Simulation summary

formula	space group	case	theory	remark	result	experiment
CdMnO$_{2}$	R$\bar{3}$m, rhombohedral	-	MACE-MPA-0 (machine-learned potential)	not the ground state	bulk elastic modulus 147 GPa	-
MoRe$_{2}$O$_{9}$	P4/mmm, tetragonal	biaxially strained by +1% in the (100) plane	PBEsol	doubtful	mean density of states in a window of roughly ±0.4 eV centred on E$_{F}$ 0.174 states/eV per atom; ΔE vs. the undeformed cell 5.018 meV per atom	-
C11b TaNi$_{2}$	-	under 10 GPa	PBEsol	-	mean density of states in a window of roughly ±0.2 eV centred on E$_{F}$ 0.438 states/eV per atom; ⟨v$_{F}$⟩ 4.212 10⁵ m/s	-
CaCoCO$_{4}$	Ccc2, orthorhombic	-	PBE+U	-	a 8.664 Å; b lattice parameter 15.43 Å; lattice parameter c 5.975 Å	-
In$_{3}$P$_{2}$Sb	Imm2, orthorhombic	-	MACE-MPA-0 (machine-learned potential)	-	bulk elastic modulus 56 GPa	-
Al4PAsSb2	Cm	+1% biaxial strain in the (100) plane	PBEsol	-	volume per atom 26 Å³ per atom	-
Cl2 Nb1 P2 Sb1	P3m1, #156	-	PBE+D3(BJ)	-	mean density of states in a window of roughly ±0.2 eV centred on E$_{F}$ 0.542 states/eV per atom	-
BaPbOS	R3m, rhombohedral	uniaxial strain ∥ [0001]: -2%	MACE-MPA-0 (machine-learned potential)	-	ΔE vs. the undeformed cell 1.385 meV per atom; σ$_{uniaxial}$ (tensile > 0) -0.882 GPa	-
niobium pentachloride	I4/m, tetragonal	-	optB88-vdW	doubtful	direction-averaged hole mass m$_{h}$ (harmonic mean) 3.034 m_0	-
wurtzite-derived Zn$_{3}$WN$_{4}$	-	biaxially strained by -2.4% in the (100) plane	PBE0@PBE	-	computed min. direct gap 4.955 eV	-
Fe$_{3}$TlTe$_{3}$	P6$_{3}$/m, hexagonal	uniaxial strain ∥ [0001]: +2.4%	PBE	-	a 9.406 Å; lattice parameter c 4.351 Å; theoretical density 7.519 g/cm3; mean distance to the closest neighbouring atom 2.701 Å; min. Fe–1NN distance 2.482 Å; maximum first-shell bond length around iron 2.716 Å	unstrained Fe3TlTe3 (P63/m): a = 9.35, c = 4.223 Å (diffraction)
Er$_{3}$Fe$_{4}$Ge$_{4}$	Immm, orthorhombic	-	PBE	-	ΔH$_{f}$ -0.5 eV atom⁻¹	-
ordered Si$_{0.5}$Ge$_{0.25}$Sn$_{0.25}$	Cm, monoclinic	+3.6% [010]/[100] shear strain	GFN1-xTB (tight binding)	doubtful: the cells may differ in a second way, such as a distortion that only some of them made, so their differences needn't come from the stated change	ΔE vs. the undeformed cell 1.721 meV per atom; shear stress 0.806 GPa	-
fcc hafnium	-	-	rSCAN	-	N(E$_{F}$) 1.344 states/eV per atom; ⟨v$_{F}$⟩ 4.696 10⁵ m/s	-
SRO	I4/mcm, tetragonal	-2.4% biaxial strain in (001), no Poisson relaxation	PW91	-	computed band gap 0.0 eV	unstrained SrRuO3 (phase not stated): band gap = 0 eV (metallic, no gap)
rhenium ditelluride	P$\bar{3}$m1, trigonal	-	PBEsol	doubtful: it includes the strain energy of another functional's geometry	energy relative to the 2H phase 90.86 meV per atom	-